Simulation summary

* zincblende aluminium arsenide (F-43m), (001) biaxial strain, ε = +1%: GLLB-SC calculated smallest direct gap 2.940 eV; vs experiment: unstrained AlAs (zincblende, F-43m): smallest direct gap = 3.03 eV (300 K, excitonic gap, high impurity content, photoluminescence)
* tetragonal aluminum gallium nitride AlGaN2 (P4/mmm), ε = +1% along [110], all other strain components zero: PBE+D3 calculated smallest direct gap 1.931 eV
* tetragonal GaBP2 (P-4m2), keeping the InBP2 lattice: DFT-HSE06 calculated smallest direct gap 1.806 eV
* rhombohedral scandium aluminum nitride ScAl5N6 (R3): DFT-HSE06 calculated smallest direct gap 5.255 eV
* monoclinic tungsten molybdenum oxide WMoO6 (P21/m): HSE06@PBE calculated smallest direct gap 1.774 eV
* MgZnSe2 (P3m1): DFT (LDA) calculated smallest direct gap 1.781 eV
* rhombohedral cadmium gallium oxide (R3m), +1.5% [1-100]/[0001] shear strain: HSE06@PBE calculated smallest direct gap 3.076 eV; vs experiment: unstrained CdGa2O4 (Fd-3m): band gap = 3.5 eV (powder, diffuse reflectance)
* tetragonal perovskite lead(II) titanate, ε = +1.6% along [001], all other strain components zero: PBE0 calculated smallest direct gap 4.603 eV
* orthorhombic strontium hafnium oxide (Cmcm), +0.5% [100] uniaxial strain: DFT-PBE calculated smallest direct gap 3.983 eV; vs experiment: SrHfO3 (Pnma): band gap = 6.1 eV (film, spectroscopic ellipsometry)
* orthorhombic cadmium zinc telluride CdZn3Te4 (Amm2), +1.6% [001] uniaxial strain: DFT-PBE calculated smallest direct gap 0.788 eV
* vacancy-ordered double perovskite rubidium hexabromostannate(IV), (001) biaxial strain, ε = -0.75%: DFT-r2SCAN calculated smallest direct gap 1.624 eV
* α-germanium(II) selenide (Pnma), ε = -4.5% along [001], all other strain components zero: GW (G₀W₀@PBEsol) calculated smallest direct gap 0.874 eV; vs experiment: unstrained GeSe (Pnma): smallest direct gap = 1.15 eV (single crystal, room-temperature absorption)
* Ga5AlN6 (Cm), -2.4% biaxial strain in the (001) plane: HSE06@PBE calculated smallest direct gap 3.727 eV
* orthorhombic Ge2SbVO6 (Amm2): DFT-HSE06 calculated smallest direct gap 2.603 eV
* cubic CSiO4 (F-43m): GW (G₀W₀@PBE) calculated smallest direct gap 8.406 eV
* monoclinic Sn2GeSiO8 (C2), ε = +3% along [100], all other strain components zero: PBE+D3 calculated smallest direct gap 2.760 eV